DFT results

FePt3Mg2 [P4/mmm] / SOGGA / volume 15 A^3/atom
hexagonal CdO (cadmium monoxide) [P63mc], external pressure of 4 GPa / r²SCAN / volume 16 A^3/atom [experiment: CdO (Fm-3m) at ambient pressure: volume 12.95 Å³/atom (diffraction)]
tetragonal Al3B2Sb5 [I-4m2] / r²SCAN / mh* (harmonic average over directions) 0.188 m_e
orthorhombic SnPd5As2 [Immm] / HSE / electronic density of states near the Fermi level (within about 0.2 eV) 0.352 states/eV per atom